Computed values

GGA-PBE run on Pd3NiGe2Si2 [Pm] finished: density of states within about 0.2 eV of the Fermi level = 0.319 states/eV per atom
GGA-PBEsol run on NbMn2Al [Fm-3m], -0.5% biaxial strain in the (001) plane finished: density of states within about 0.2 eV of the Fermi level = 0.765 states/eV per atom, mean Fermi velocity = 2.288 10⁵ m/s, spin polarisation near the Fermi level = -96.25 %, largest spin moment on one atom = 1.133 μB
SCAN run on Cu2AsCl [P3m1], +2% biaxial strain in the (0001) plane finished: density of states within about 0.2 eV of the Fermi level = 0.387 states/eV per atom, mean Fermi velocity = 4.842 10⁵ m/s
r2SCAN meta-GGA run on L10 PdFe [P4/mmm] finished: density of states within about 0.2 eV of the Fermi level = 0.617 states/eV per atom, mean Fermi velocity = 5.053 10⁵ m/s, spin polarisation near the Fermi level = -59.58 %, largest spin moment on one atom = 3.232 μB [experimental value: ordered moment 3.01 μB (for Fe, extrapolated from room temperature to 0 K, by neutron diffraction)]
GGA-PBE run on delta-tungsten mononitride, under biaxial strain of -1.6% in the (0001) plane finished: density of states within about 0.2 eV of the Fermi level = 0.517 states/eV per atom, mean Fermi velocity = 7.185 10⁵ m/s, energy relative to the unstrained cell = 12.08 meV/atom, mean in-plane stress, positive in tension = -11.65 GPa
r2SCAN meta-GGA run on W2GeSi3 [Cm], ε_[001] = -1%, uniaxial (remark: doubtful: the average over energy may be far from the value at the Fermi level itself, and can even change the other way) finished: density of states within about 0.2 eV of the Fermi level = 0.084 states/eV per atom
GGA-PBEsol run on TiMoN2 [P63/mmc], under biaxial strain of +2% in the (0001) plane finished: density of states within about 0.2 eV of the Fermi level = 0.457 states/eV per atom
GGA-PBEsol run on Hg2AsBr [P3m1], on the lattice of Cd2AsBr finished: density of states within about 0.2 eV of the Fermi level = 0.139 states/eV per atom
GGA-PBE run on hexagonal nickel antimonide finished: density of states within about 0.2 eV of the Fermi level = 0.550 states/eV per atom, mean Fermi velocity = 5.840 10⁵ m/s
DFT-LDA run on Bi2Te3-type indium(III) telluride [R-3m], +2.4% (0001) biaxial strain, out-of-plane dimension fixed finished: density of states within about 0.2 eV of the Fermi level = 0.306 states/eV per atom
optB88-vdW run on FePtNi6 [P4/mmm] finished: density of states within about 0.2 eV of the Fermi level = 1.288 states/eV per atom, spin polarisation near the Fermi level = -64.18 %, largest spin moment on one atom = 2.824 μB
WC run on LuYOsMg [F-43m] finished: density of states within about 0.2 eV of the Fermi level = 0.594 states/eV per atom, mean Fermi velocity = 4.614 10⁵ m/s
GGA-PBEsol run on Sr2TiNbO6 [P4/mmm], under biaxial strain of +3% in the (001) plane finished: density of states within about 0.2 eV of the Fermi level = 0.225 states/eV per atom, energy relative to the unstrained cell = 25.81 meV/atom, mean in-plane stress, positive in tension = 10.34 GPa
GGA-PBEsol run on ZrTiN2 [R-3m], -1.2% uniaxial strain along [11-20] finished: density of states within about 0.2 eV of the Fermi level = 0.393 states/eV per atom
PBE+D3(BJ) run on TaZrSe4 [P2/m], at the lattice parameters of TaPtSe4 finished: density of states within about 0.2 eV of the Fermi level = 0.400 states/eV per atom
WC run on Ti4O5 [I4/m], under 3 GPa finished: density of states within about 0.2 eV of the Fermi level = 0.434 states/eV per atom
r2SCAN meta-GGA run on PtReS4 [P2/m], at the lattice parameters of PtReSe4 finished: density of states within about 0.2 eV of the Fermi level = 0.519 states/eV per atom
r2SCAN meta-GGA run on Cd2NF [R-3m], ε_[0001] = +1.5%, uniaxial finished: density of states within about 0.2 eV of the Fermi level = 0.129 states/eV per atom
GGA-PBE run on Cd2LiGe [F-43m], under 3 GPa finished: density of states within about 0.2 eV of the Fermi level = 0.410 states/eV per atom, mean Fermi velocity = 9.125 10⁵ m/s
PW91 run on YPbPS [P4/mmm], under biaxial strain of -3% in the (001) plane (remark: doubtful) finished: density of states within about 0.2 eV of the Fermi level = 0.044 states/eV per atom
GGA-PBE run on MoAg [Cmmm] finished: density of states within about 0.2 eV of the Fermi level = 0.672 states/eV per atom, mean Fermi velocity = 5.652 10⁵ m/s
r2SCAN meta-GGA run on TaMoN2 [P3m1], ε_[0001] = -0.5%, uniaxial finished: density of states within about 0.2 eV of the Fermi level = 0.312 states/eV per atom
r2SCAN+rVV10 run on Mo4IrPt2Ag [Pmm2], +1.5% biaxial strain in the (001) plane finished: density of states within about 0.2 eV of the Fermi level = 0.661 states/eV per atom, energy relative to the unstrained cell = 11.43 meV/atom, mean in-plane stress, positive in tension = 7.889 GPa
GGA-PBE run on Fe2P-type Pd2Ge, under biaxial strain of +3% in the (10-10) plane finished: density of states within about 0.2 eV of the Fermi level = 0.248 states/eV per atom
r2SCAN meta-GGA run on Sn4C3Ge [P3m1] finished: density of states within about 0.2 eV of the Fermi level = 0.176 states/eV per atom
GGA-PBEsol run on TaNbO4 [Cmmm], under 5 GPa finished: density of states within about 0.2 eV of the Fermi level = 0.458 states/eV per atom
r2SCAN meta-GGA run on NiAuSn8 [C222] finished: density of states within about 0.2 eV of the Fermi level = 0.362 states/eV per atom
rVV10 run on SnCd3Se2Te2 [Pm] finished: density of states within about 0.2 eV of the Fermi level = 0.274 states/eV per atom
WC run on HfTi4N5 [I4/m] finished: density of states within about 0.2 eV of the Fermi level = 0.444 states/eV per atom
r2SCAN meta-GGA run on palladium monosilicide (PdSi) [Pmmn], under 1.5 GPa finished: density of states within about 0.2 eV of the Fermi level = 0.226 states/eV per atom, mean Fermi velocity = 7.727 10⁵ m/s
AM05 run on rock-salt LaS [Fm-3m] finished: density of states within about 0.2 eV of the Fermi level = 0.554 states/eV per atom, mean Fermi velocity = 7.124 10⁵ m/s
LAK run on Nb3W4Mo [Cmm2], under biaxial strain of -1% in the (001) plane finished: density of states within about 0.2 eV of the Fermi level = 0.583 states/eV per atom